At the PBE+U level, monoclinic FePS₃ (space group No. 12) (remark: in its own antiferromagnetic order) shows a net moment of 0.0 μB per atom.

At the optB88-vdW level, orthorhombic AlLa (space group No. 63) shows a lattice constant a of 9.468 Å, a lattice constant b of 7.756 Å and a lattice constant c of 5.762 Å.

At the LDA level, stolzite (WPbO₄) shows a lattice constant a of 5.399 Å and a lattice constant c of 11.668 Å. In the lab, it shows a = 5.445, c = 12.05 Å (scheelite).

At the r2SCAN0 level, monoclinic MoCeO₄Cl (space group No. 7) (r2SCAN+U relaxed structure) shows a calculated band gap of 3.9 eV.

According to r2SCAN, A15 AuZr₃ has an energy of formation of -0.4 eV per atom.

At the PBE level, orthorhombic NiLiPO₄ (space group No. 62) shows a calculated band gap of 1.4 eV. Experimentally, it has an optical gap of 5.1 eV (powder, main absorption edge in diffuse reflectance).

At the LAK level, NdVO4 (space group I41/amd) (remark: without LO-TO splitting) shows a top optical phonon of 897 cm⁻¹. When NdVO4 (I41/amd) is measured, the highest zone-centre phonon is 871 cm⁻¹ (Raman).

At the r2SCAN+U level, inverse spinel Fe₂NiO₄ (space group No. 74) (remark: the highest polar mode's) shows a TO phonon at Γ of 680 cm⁻¹.